monoclinic Sn2STe [Cm, No. 8] was studied in DFT-HSE06, where its computed energy gap equals 0.0 eV. PbTi2O5 [C2] (on the lattice of BaTi2O5) was studied in DFT-HSE06, where its computed energy gap equals 3.8 eV. Cu4Sn [I4/m] was studied in DFT-HSE06, where its computed energy gap equals 0.0 eV. ZrSiO4 [P63mc] was studied in DD-RSH-CAM, where its computed energy gap equals 9.3 eV. In the lab, ZrSiO4 (amorphous) shows a band gap of 6.0 eV. Within DFT-HSE06, TiAl2 [P21/m] is found to have a computed energy gap of 0.0 eV. monoclinic K2HOCl [P2_1/m, No. 11] (-1% uniaxial strain along [001]) was studied in DFT-r2SCAN, where its computed energy gap equals 4.5 eV. Within DD-r2SCANH, chalcopyrite AgGaS2 [I-42d, No. 122] (+1.2% uniaxial strain along [110]) is found to have a computed energy gap of 2.6 eV. In experiments on unstrained AgGaS2 (I-42d), the band gap is 2.75 eV (298 K). β-GaS [P6_3/mmc, No. 194] (+3.6% shear strain between [1-100] and [0001]) was studied in HSE06+D3, where its computed energy gap equals 2.5 eV. In experiments on unstrained GaS (beta, hexagonal layered, P63/mmc), the band gap is 2.62 eV (single crystal, 10 K, optical transmission). Within optB88-vdW+U, monoclinic Be2Zn3CdSe2Te4 [C2, No. 5] (-1% uniaxial strain along [100]) is found to have a computed energy gap of 1.3 eV. monoclinic Ta2Nb7 [C2/m, No. 12] (+2% biaxial strain in the (100) plane) was studied in r2SCAN+SOC, where its computed energy gap equals 0.0 eV. Within DFT-HSE06, tetragonal Li3UO4 [I4/mmm, No. 139] (+3% uniaxial strain along [100], other dimensions held) is found to have a computed energy gap of 3.5 eV. cubic Nb3As [Pm-3n, No. 223] was studied in DFT-HSE06, where its computed energy gap equals 0.0 eV. In experiments on Nb3As (Ti3P type, P42/n), the band gap is 0 eV (a metal, no gap). hexagonal SrZn2Ag3 [P6/mmm, No. 191] (on the lattice of SrMg2Ag3) was studied in HSEsol, where its computed energy gap equals 0.0 eV. Within DFT-HSE06, MgCd3S2Te2 [P3m1] is found to have a computed energy gap of 1.0 eV. Within HSE03, monoclinic CaSe2 [C2/m, No. 12] is found to have a computed energy gap of 0.7 eV. wurtzite AlSb (-0.75% biaxial strain in the (0001) plane) was studied in DD-PBE0, where its computed energy gap equals 1.5 eV. When unstrained AlSb (F-43m) is measured, the band gap is 1.6 eV (300 K). tetragonal Ag2NiGeS4 [I-4, No. 82] was studied in DFT-HSE06 (remark: doubtful: the run may have ended in a false, metastable or unconverged electronic or spin state), where its computed energy gap equals 0.0 eV. Ga2Se5 [C2/m] was studied in r2SCAN0, where its computed energy gap equals 2.7 eV. Within DFT-r2SCAN, SrMgO2 [P3121] is found to have a computed energy gap of 3.9 eV. Within SCAN0, monoclinic Ba2CuNiO4 [C2/m, No. 12] (-1% biaxial strain in the (001) plane) is found to have a computed energy gap of 4.1 eV. Within DFT-HSE06, rhombohedral B5N2P2As [R3m, No. 160] is found to have a computed energy gap of 0.8 eV. orthorhombic TaWN2 [Cmc2_1, No. 36] was studied in r2SCAN+SOC, where its computed energy gap equals 0.0 eV. monoclinic RbKAs2F8 [C2, No. 5] was studied in DD-RSH-CAM, where its computed energy gap equals 9.3 eV. tetragonal BeZn3Se4 [P-4m2, No. 115] was studied in DFT-HSE06, where its computed energy gap equals 2.9 eV.